GGA-PBE run on CuAlSiSe4 in Aem2 finished: atomic volume = 24 A^3/atom
CHGNet 0.3.0 (machine-learned potential) run on LiMg2Mn3O8 in R3m, ε_biax = -3.6% in the (0001) plane finished: atomic volume = 10 A^3/atom
HSE06@PBE run on ordered Sn0.5Ge0.5O in P4/nmm, +1.5% biaxial (001) strain at constant perpendicular cell length finished: computed E_gap = 1.8 eV
GGA-PBE run on Co4N in Pm-3m, without spin polarization finished: computed E_gap = 0.0 eV
GGA-PBEsol run on bcc Fe in Im-3m finished: bulk modulus K = 224 GPa [expt.: bulk modulus 168 GPa]
DFT-LDA run on SnSi2 in I-4m2, -0.8% biaxial strain in the (110) plane finished: atomic volume = 24 A^3/atom
DFT-LDA run on Sc3AlN in Pm-3m finished: atomic volume = 16 A^3/atom
GFN1-xTB (tight binding) run on Ga2AlBAs4 in P3m1, uniaxial strain ∥ [1-100]: -1.5% (remark: without LO-TO splitting) finished: ω_max(Γ) = 598 1/cm